Simulation summary

| crystal | space group | theory | result | experimental value |
|---|---|---|---|---|
| orthorhombic Rb3Cd2Cl4F3 | Imm2, orthorhombic | HSE06 | theoretical minimum direct band gap 5.12 eV; theoretical Eg (with SOC) 4.80 eV | - |
| monoclinic C4H12I3O2S2Tl | C2/c, monoclinic | r2SCAN+rVV10 | theoretical minimum direct band gap 2.18 eV; theoretical Eg (with SOC) 2.02 eV | - |
| triclinic C34H28O2 | P-1, triclinic | r2SCAN+rVV10 | theoretical minimum direct band gap 3.05 eV | - |
| tetragonal ordered Mg0.25Zn0.75Te | I-42m, tetragonal | GW (G0W0@r2SCAN) | theoretical minimum direct band gap 2.84 eV; QP weight at the VBM 0.78; quasiparticle renormalization factor Z at the CBM 0.80; theoretical Eg (with SOC) 2.57 eV; theoretical direct band gap with SOC 2.57 eV | Mg0.25Zn0.75Te (alloy, F-43m): band gap 2.4 eV (UV-vis-NIR transmittance) |